First-principles data

Within PBE+U, Ca2NiAl3O8 (space group P21, monoclinic) is found to have a highest spin magnetic moment among all atomic sites of 2.110 μB. Within AM05, CdMnSb2 (space group P4/nmm, tetragonal) is found to have a highest spin magnetic moment among all atomic sites of 3.462 μB. Within DFT (PBE), AlBi2FeO6 (space group R3, rhombohedral) (on the lattice of ScBi2FeO6) is found to have a highest spin magnetic moment among all atomic sites of 3.699 μB. SbFeNi2O6 (space group R3, rhombohedral) (+2% biaxial strain in the (0001) plane) was studied in WC, where its highest spin magnetic moment among all atomic sites equals 1.501 μB. CuZn2O3 (space group Cm, monoclinic) was studied in RPBE, where its highest spin magnetic moment among all atomic sites equals 0.015 μB. As measured, NaMnO2 (P-1) at ambient pressure has an ordered moment of 2.92 μB (for Mn, neutron powder diffraction). Within MS2, NaMnO2 (space group P-1) (at 4.5 GPa) is found to have a highest spin magnetic moment among all atomic sites of 3.554 μB. CrFeCo4Ge2 (space group R-3m, rhombohedral) (-1% biaxial strain in the (0001) plane) was studied in DFT (PBEsol), where its highest spin magnetic moment among all atomic sites equals 2.810 μB, its strain energy per atom equals 3.400 meV per atom and its mean in-plane normal stress in the tension-positive convention equals -4.667 GPa. Mn4O3S3 (space group R32) (+3% biaxial strain in the (0001) plane) was studied in HSEsol, where its highest spin magnetic moment among all atomic sites equals 4.472 μB. As measured, unstrained FeCl2 (hexagonal, R-3m) has an ordered moment of 4.4 μB (for Fe, neutron diffraction). FeCl2 (space group C2/m, monoclinic) (+1.5% uniaxial strain along [010]) was studied in r2SCAN meta-GGA (remark: not the ground state), where its highest spin magnetic moment among all atomic sites equals 3.487 μB. Within PBE+U, Li3TiFe4O8 (space group P-1) is found to have a highest spin magnetic moment among all atomic sites of 4.230 μB. PbMn3Cr4O12 (space group Im-3, cubic) was studied in r2SCAN meta-GGA, where its highest spin magnetic moment among all atomic sites equals 3.830 μB. In the lab, Fe (γ, Fm-3m) shows an ordered moment of 0.7 μB (for Fe, neutron diffraction). Within DFT (PBE), Fe (space group Fm-3m, cubic) (remark: doubtful) is found to have a highest spin magnetic moment among all atomic sites of 1.002 μB. Ca2CoMoO6 (space group I4/m, tetragonal) was studied in r2SCAN meta-GGA, where its highest spin magnetic moment among all atomic sites equals 2.650 μB. Within HSE06 hybrid DFT, Sn2HfRuO6 (space group P4/mmm, tetragonal) is found to have a highest spin magnetic moment among all atomic sites of 1.399 μB. Within PBE+U, NaMn3Fe4O12 (space group Im-3, cubic) is found to have a highest spin magnetic moment among all atomic sites of 4.160 μB. Within PW91, an atomically thin sheet of MgMnCl4 is found to have a highest spin magnetic moment among all atomic sites of 4.349 μB. KMgNiO6I (space group P312, trigonal) (+3.6% biaxial strain in the (0001) plane, other dimensions held) was studied in r2SCAN meta-GGA, where its highest spin magnetic moment among all atomic sites equals 1.663 μB, its strain energy per atom equals 29.13 meV per atom and its mean in-plane normal stress in the tension-positive convention equals 8.324 GPa. Within vdW-DF-C09, NiP2GeSe6 (space group C2) (on the lattice of NiP2SnSe6) is found to have a highest spin magnetic moment among all atomic sites of 1.121 μB. Within PBE+U, MgLa2VO6 (space group R-3) is found to have a highest spin magnetic moment among all atomic sites of 0.980 μB. KSc2CrF10 (space group Pmma, orthorhombic) was studied in PBE+U, where its highest spin magnetic moment among all atomic sites equals 2.910 μB. Cu2V4O9 (space group P-3c1, trigonal) was studied in r2SCAN meta-GGA, where its highest spin magnetic moment among all atomic sites equals 1.490 μB. Within DFT (PBE), Y3Mn6Al2 (space group I-42m, tetragonal) is found to have a highest spin magnetic moment among all atomic sites of 2.980 μB. Within DFT (PBE), Tl2VCS (space group P-6m2, hexagonal) (spins ferromagnetic) (remark: doubtful) is found to have a highest spin magnetic moment among all atomic sites of 0.768 μB. PbMnO4 (space group P21/c) was studied in PBE+U, where its highest spin magnetic moment among all atomic sites equals 1.170 μB. When MnS (α, Fm-3m) is measured, the ordered moment is 5 μB (for Mn, 4.2 K). Within WC, MnS (space group Cmc21, orthorhombic) is found to have a highest spin magnetic moment among all atomic sites of 3.781 μB. Within DFT (PBE), Fe4O5 (space group Cmcm, orthorhombic) (remark: not the ground state) is found to have a highest spin magnetic moment among all atomic sites of 3.600 μB. Sr2VIrO6 (space group C2/m, monoclinic) was studied in PBE+U, where its highest spin magnetic moment among all atomic sites equals 0.000 μB. Within PBE+U, Eu3MnAg5 (space group R-3, rhombohedral) is found to have a highest spin magnetic moment among all atomic sites of 6.750 μB. EuPd2Si2 (space group I4/mmm) was studied in DFT (PBEsol), where its highest spin magnetic moment among all atomic sites equals 6.415 μB. cubic Rb2MnF6 (-0.8% biaxial strain in the (111) plane) was studied in optB88-vdW+U, where its highest spin magnetic moment among all atomic sites equals 2.903 μB. In experiments on CrCl3 (R-3), the ordered moment is 2.86 μB (for Cr, at 5.5 K, by neutron diffraction, on a single crystal). rhombohedral CrCl3 (-1.5% uniaxial strain along [11-20]) was studied in vdW-DF-C09, where its highest spin magnetic moment among all atomic sites equals 2.818 μB. Within DFT (PBE), BaNi4Sn2 (space group I4/mcm, tetragonal) is found to have a highest spin magnetic moment among all atomic sites of 0.000 μB.